Simulation summary

When GeTiO4 (P21) (keeping the GeSiO4 lattice) is calculated with PBE, the average nearest-neighbor distance is 1.758 Å and the average of the 4 shortest interatomic distances from the Ti site is 1.811 Å.
We ran HSE06@PBE on a nanosheet of BiSbTe3 and found that its calculated VBM–CBM gap is 1.18 eV.
We ran PET-OMAD-S (machine-learned potential) on HfV3Si8 (Amm2) and found that its arithmetic mean of the Voigt and Reuss shear moduli is 86.63 GPa, its VRH Young's modulus is 218.1 GPa, its Hill-averaged Poisson ratio is 0.259, its aggregate compressional wave velocity VP is 6.842 km/s, its transverse elastic wave velocity in the polycrystal is 3.901 km/s and its θD from elastic constants is 541.9 K.
When the molybdenum zirconium nitride MoZrN2 (Pnnm) (keeping the MoRuN2 lattice) is calculated with r2SCAN, the calculated VBM–CBM gap is 0.00 eV.
We ran revPBE on wurtzite GaSb (P63mc) and found that its K0 is 42 GPa. In the lab, GaSb (F-43m) shows a bulk modulus of 57 GPa.
When 1T-TiSe2 (P-3m1) (+1% (0001) biaxial strain) is calculated with PBE+D3(BJ), the lowest zone-center optical phonon frequency (negative if imaginary) is 140.2 cm-1.
We ran PET-OMAD-S (machine-learned potential) on the zirconium tungsten germanide ZrWGe (Ima2) and found that its lowest zone-center optical phonon frequency (negative if imaginary) is 86.00 cm-1.
When AgScPt3O8 (R3m) is calculated with PBE (remark: doubtful: it includes the strain energy of another functional's geometry), the formation energy is -0.97 eV atom⁻¹.
When zinc blende CdS (F-43m) is calculated with PET-OMAD-S (machine-learned potential), the K0 is 60 GPa. In experiments on CdS (greenockite, P63mc), the bulk modulus is 62.7 GPa (single crystal, 298 K, adiabatic).
When α-Sr3P2O8 (R-3m) is calculated with PBEsol, the cell volume per atom is 12.6 Å^3/atom. In the lab, it shows a volume of 12.69 Å³/atom (diffraction).
We ran PBE+D3(BJ) on bcc Na and found that its K0 is 9 GPa. In the lab, it shows a bulk modulus of 6.4 GPa (bcc).
We ran GFN1-xTB (tight binding) on the indium aluminum gallium phosphide In3AlGa2P6 (P31m) (-1% (0001) biaxial strain) and found that its cell volume per atom is 23.6 Å^3/atom.
When the hafnium tungsten nitride HfW2N3 (P-3m1) is calculated with MACE-MPA-0 (machine-learned potential) (remark: doubtful: it relaxed to a cell whose proportions differ from the given one's by over 8%), the cell volume per atom is 11.0 Å^3/atom.
We ran PET-MAD-S 1.6+D3(BJ) (machine-learned potential) on Bi2S3 (R-3m) (-0.75% biaxial strain in the (0001) plane) (remark: without LO-TO splitting) and found that its highest phonon wavenumber at q = 0 (without LO–TO splitting) is 278 cm-1.
When In4Al2P3N3 (Cm) is calculated with PBEsol, the density of states N(E) averaged over approximately EF ± 0.4 eV is 0.070 states/eV per atom, the arithmetic mean of the Voigt and Reuss shear moduli is 42.56 GPa and the VRH Young's modulus is 112.0 GPa.
When the magnesium aluminum zirconium oxide MgAl2ZrO6 (R32) (pressurized to 1.5 GPa) is calculated with PET-OMat-S (machine-learned potential), the cell volume per atom is 9.6 Å^3/atom.
We ran LDA on the aluminum yttrium oxide AlYO3 (P3m1) and found that its directionally averaged hole effective mass (harmonic mean) is 1.300 m_0.
When the tantalum tungsten carbide TaWC2 (R-3m) (+1.6% strain along the [1-100] axis, no transverse cell relaxation) is calculated with PBEsol, the average nearest-neighbor distance is 2.198 Å, the shortest W–X distance (X in the first shell) is 2.192 Å and the maximum distance from W to its first-shell neighbors is 2.210 Å.
We ran PBE on ordered Hf0.5Zr0.5O2 (Pmmn) (under biaxial strain of +1.6% in the (001) plane, other dimensions fixed) and found that its strain-induced change in total energy is 9.465 meV/atom and its mean biaxial stress (tension positive) is 8.521 GPa.
When ordered In2S1.5Se1.5 (P2/m) (+3% (001) biaxial strain) is calculated with HSE06+D3(BJ)-ATM, the calculated Eg^dir is 0.888 eV.
When intermetallic LaY (P-6m2) (pressurized to 2 GPa) is calculated with PBE, the calculated VBM–CBM gap is 0.00 eV. When LaY (phase not stated) at ambient pressure is measured, the band gap is 0 eV (a metal, no gap).
We ran GW (G0W0@PBEsol) on MgO (P42/mnm) (+1% uniaxial strain along [001]) and found that its calculated Eg^dir is 5.649 eV. Experiment gives unstrained MgO (rocksalt, Fm-3m) a band gap of 7.5 eV (approximate value).
We ran PBEsol on the zirconium vanadium carbide Zr4VC5 (R-3m) (+0.75% (0001) biaxial strain) and found that its calculated VBM–CBM gap is 0.00 eV.
When hcp Ag (-2.4% (0001) biaxial strain) is calculated with PBE (remark: without LO-TO splitting), the highest phonon wavenumber at q = 0 (without LO–TO splitting) is 155 cm-1.